| formula | symmetry | case | theory | remark | result | expt. |
|---|---|---|---|---|---|---|
| MnFeNi₄GaSi | P4/mmm, No. 123 | (3+3) SL | HSEsol | - | density of states within about 0.4 eV of the Fermi energy 0.204 states/eV per atom; near-EF spin polarization 22.78 %; max. atomic spin moment ms 3.886 μ_B | - |
| Cu₃Ni₃C₂ | R3̄, No. 148 | (2+2) SL | PET-OMat-S (machine-learned potential) | - | Hill-averaged shear modulus GH 49.46 GPa; Young's modulus (Voigt–Reuss–Hill average) 133.3 GPa; Poisson's ratio from the Hill-averaged bulk and shear moduli 0.348; longitudinal sound velocity vl (polycrystalline) 5.223 km s⁻¹; polycrystalline shear wave velocity 2.523 km s⁻¹; Debye temperature derived from elastic moduli 386.3 K | - |
| Ba₂Au₂GaSn | P2₁/c, No. 14 | (2+2) SL | vdW-DF-cx | - | density of states within about 0.4 eV of the Fermi energy 0.609 states/eV per atom | - |
| PdSn4 | Ccce | - | vdW-DF-cx | doubtful: it includes the strain energy of another functional's geometry | formation energy per atom -0.25 eV atom⁻¹ | formation enthalpy -135 kJ/mol |
| Cs₂BiSbTe₄ | Pm, No. 6 | (2+2) SL | HSE06 | - | computed VBM–CBM gap 1.17 eV | - |
| Mg₂TiNb₂In | Cm, No. 8 | (2+2) SL | PBEsol | - | crystal density 5.763 g/cm³; average distance from each atom to its closest neighbor 2.850 Å; lattice parameter along the a axis 15.71 Å; lattice parameter b 2.969 Å; lattice parameter c 9.816 Å; β angle of the conventional unit cell 91.58 ° | - |
| Ti₂Ru₃Sb₂ | R3m, No. 160 | - | MACE-MPA-0 (machine-learned potential) | - | elastic constant C44 80.69 GPa; Poisson's ratio from the Hill-averaged bulk and shear moduli 0.322; longitudinal sound velocity vl (polycrystalline) 6.071 km s⁻¹; polycrystalline shear wave velocity 3.114 km s⁻¹; Debye temperature derived from elastic moduli 405.5 K | - |
| ScSeF | P4/nmm, No. 129 | - | PET-MAD-S 1.6 (machine-learned potential) | - | Hill-averaged shear modulus GH 44.71 GPa; Young's modulus (Voigt–Reuss–Hill average) 117.4 GPa; elastic constant C11 157.9 GPa; elastic constant C12 99.43 GPa; elastic constant C13 70.40 GPa; elastic constant C33 148.9 GPa | - |
| TaNb₅ | P3̄m1, No. 164 | - | r²SCAN | - | formation energy per atom 0.00 eV atom⁻¹ | - |
| BaLa₂Fe | R3m, No. 160 | - | r²SCAN | - | density of states within about 0.4 eV of the Fermi energy 1.243 states/eV per atom | - |
| Sc₂AgMg | Cmcm, No. 63 | - | AM05 | - | density of states within about 0.4 eV of the Fermi energy 1.025 states/eV per atom | - |
| Zn₃Ir₃Co₂ | Pmmn, No. 59 | (2+2) SL | PBEsol | doubtful | net magnetization 0.06 μ_B/atom | - |
| NiPtO4 | P-3m1 | 1 + 1 superlattice | EV93 | doubtful | direction-averaged optical dielectric constant 12.06; zero-frequency electronic refractive index (directional average) 3.473 | - |
| Er₂BiSe | R3̄m, No. 166 | - | PBEsol | - | crystal density 9.462 g/cm³; average distance from each atom to its closest neighbor 2.977 Å; lattice parameter along the a axis 4.239 Å; lattice parameter c 21.06 Å; average distance from Bi to its 6 nearest neighbors 3.085 Å | - |
| Pb₂Si₅Ge₅ | P1̄, No. 2 | (2+2) SL | PBEsol | - | volume 24.0 Å³ per atom | - |
| Zn2SiGeP2Sb2 | P1 | 3 + 3 superlattice | HSE06 | - | average distance from Ge to its 4 nearest neighbors 2.488 Å | - |
| ZrCuSi | Pnma | - | vdW-DF-cx | - | density of states within about 0.4 eV of the Fermi energy 0.450 states/eV per atom | - |
| BaSrSn₂N₄ | P222₁, No. 17 | (2+2) SL | PET-OMat-S (machine-learned potential) | - | volume 18.5 Å³ per atom | - |
| B₂AsP | P4̄m2, No. 115 | (3+3) SL | GFN1-xTB (tight binding) | - | volume 12.5 Å³ per atom | - |
| AgHgGa2O4 | P-6m2 | - | r²SCAN | - | volume 12.6 Å³ per atom | - |
| MnRu₂Sb | P4/mmm, No. 123 | - | PET-OMat-S (machine-learned potential) | - | bulk elastic modulus 192 GPa | - |
| Ta₂Si₃ | C2/m, No. 12 | - | PET-OMat-S (machine-learned potential) | - | formation energy per atom -0.30 eV atom⁻¹ | - |
| SrCaMg2Cu4 | P4/mmm | 1 + 1 superlattice | r²SCAN | - | density of states within about 0.4 eV of the Fermi energy 0.418 states/eV per atom | - |
| GdScCu₄ | Pmma, No. 51 | (1+1) SL | PBEsol | - | crystal density 7.802 g/cm³; average distance from each atom to its closest neighbor 2.538 Å; lattice parameter along the a axis 6.506 Å; lattice parameter b 4.201 Å; lattice parameter c 7.109 Å; average distance from Gd to its 16 nearest neighbors 3.098 Å | - |